DFT results

## Ti4Ta3VC8 (C2/m, monoclinic)
DFT (PBE) results
volume: 10 A^3/atom

## WTi3C4 (R-3m, rhombohedral), (10-10)-plane biaxial strain: +0.8%
DFT (PBEsol) results
volume: 10 A^3/atom

## calcite-type aluminum orthoborate (R-3c, rhombohedral)
vdW-DF-C09 results
volume: 8 A^3/atom
lab value: volume = 7.91 Å³/atom (diffraction)

## Sc5InN6 (P2/m, monoclinic)
DFT (PBEsol) results
volume: 11 A^3/atom

## boron arsenide (P63/mmc, hexagonal), (0001)-plane biaxial strain: +3%
GFN1-xTB (tight binding) results
volume: 18 A^3/atom
lab value: unstrained BAs (F-43m): volume = 13.63 Å³/atom (diffraction)

## HfZrCN (P2/m, monoclinic)
optB86b-vdW results
volume: 12 A^3/atom

## Zr2CoAg (Amm2, orthorhombic)
PET-OMat-S (machine-learned potential) results
volume: 19 A^3/atom

## ordered Hf0.5Ti0.5N (P-6m2, hexagonal), (11-20)-plane biaxial strain: -2%
DFT (PBEsol) results
volume: 10 A^3/atom